Zn3BeSe4 [P-43m] by B3LYP => calculated band gap 3.0 eV
copper metasilicate [Pmma, #51] by r2SCAN+U => calculated band gap 2.5 eV [experimental value: CuSiO3 (dehydrated dioptase, R-3): band gap 3.52 eV (powder, 300 K, UV-VIS reflectance)]
ZnMnO2 [Pmn21] by HSE06 => calculated band gap 1.8 eV
GaMoO₆Ta [P4₂nm, #102] by HSE06 => calculated band gap 1.6 eV
GeInPS [P6₃mc, #186] by TASK => calculated band gap 1.4 eV
CuO₃Pd₂ [Cccm, #66] by HSE06 => calculated band gap 2.3 eV
lithium thioindate [R-3m, #166] by HSE06 => calculated band gap 2.6 eV [experimental value: LiInS2 (Pna21): band gap 3.6 eV]
MgSn2Sb3 [P-3m1] by r2SCAN => calculated band gap 0.0 eV
LiOSbTh [P4/nmm, #129] by HSE06 => calculated band gap 0.8 eV
KAl2GeAs [P63mc] by HSE06 => calculated band gap 0.7 eV
cubic magnesium stannide by r2SCANh => calculated band gap 0.5 eV [experimental value: band gap 0.36 eV]
Ga₂In₆S₇Se [P1, #1] by DD-r2SCANH with spin-orbit coupling => calculated band gap 2.3 eV